First-principles data

BaPbF₂Cl₂ (No. 166) | DFT-PBE | density 4.655 g/cm³ | mean distance to the nearest neighbour 2.843 Å | lattice constant a 4.441 Å | lattice constant c 28.41 Å | mean distance from the Pb site to its 6 nearest neighbours 2.677 Å
Sn2GeC (Cm) | DFT-PBEsol | density 7.155 g/cm³ | lattice constant a 5.596 Å | mean distance from the C site to its 5 nearest neighbours 2.383 Å
CuCo (No. 187) | DFT-PBE | density 8.865 g/cm³ | mean distance to the nearest neighbour 2.492 Å | lattice constant a 2.492 Å | lattice constant c 4.266 Å | mean distance from the Cu site to its 12 nearest neighbours 2.532 Å
SrAl₂Se₄ (No. 66) | DFT (r2SCAN) | density 4.003 g/cm³ | mean distance to the nearest neighbour 2.514 Å | lattice constant a 6.216 Å | lattice constant b 11.04 Å | lattice constant c 11.07 Å | mean distance from the Al site to its 4 nearest neighbours 2.400 Å [observed: a = 6.27 Å (crystal structure determination, on the paper's own axes)]
Na₆SbAsO₈ (No. 195) | DFT (r2SCAN) | density 3.348 g/cm³ | mean distance to the nearest neighbour 1.990 Å | lattice constant a 6.122 Å | mean distance from the Na site to its 4 nearest neighbours 2.327 Å
PtPdCo2 (Pmmm) | DFT-PBE | density 12.99 g/cm³ | mean distance to the nearest neighbour 2.650 Å | lattice constant a 2.680 Å | lattice constant b 3.733 Å | lattice constant c 5.361 Å | mean distance from the Co site to its 12 nearest neighbours 2.667 Å
TiAl₃N₄ (No. 215) | DFT-PBEsol | density 3.519 g/cm³ | mean distance to the nearest neighbour 1.914 Å | lattice constant a 4.435 Å | mean distance from the Ti site to its 4 nearest neighbours 1.957 Å
CO₂ (No. 15) | DFT-PBEsol | density 3.158 g/cm³ | mean distance to the nearest neighbour 1.373 Å | lattice constant a 7.159 Å | lattice constant b 3.890 Å | lattice constant c 7.263 Å | β of the conventional cell 113.8 ° [observed: CO2 (solid, Pa-3): density = 1595.2 kg/m³, or 1.5952 g/cm³ (173.15 K, solid at equilibrium with its vapour)]
Ti₃NbSi₄ (No. 47) | DFT (r2SCAN) | density 4.893 g/cm³ | mean distance to the nearest neighbour 2.598 Å | lattice constant a 3.580 Å | lattice constant b 4.365 Å | lattice constant c 7.576 Å | mean distance from the Nb site to its 12 nearest neighbours 2.784 Å
IrP₄ (No. 71) | PBE+D3(BJ) | density 7.052 g/cm³ | mean distance to the nearest neighbour 2.342 Å | lattice constant a 3.285 Å | lattice constant b 4.730 Å | lattice constant c 9.581 Å | mean distance from the Ir site to its 8 nearest neighbours 2.472 Å
Ti3C2 MXene (P63/mmc) | DFT-PBEsol | density 4.633 g/cm³ | mean distance to the nearest neighbour 2.078 Å | lattice constant a 3.044 Å | lattice constant c 14.98 Å | mean distance from the Ti site to its first shell of neighbours 2.115 Å
CuZnAs (No. 216), (001) in-plane biaxial strain of -1% | DFT-PBEsol | density 6.914 g/cm³ | mean distance to the nearest neighbour 2.515 Å | shortest distance from As to its first shell of neighbours 2.515 Å | longest distance from As to its first shell of neighbours 2.515 Å | strain normal to the (001) plane 1.653 %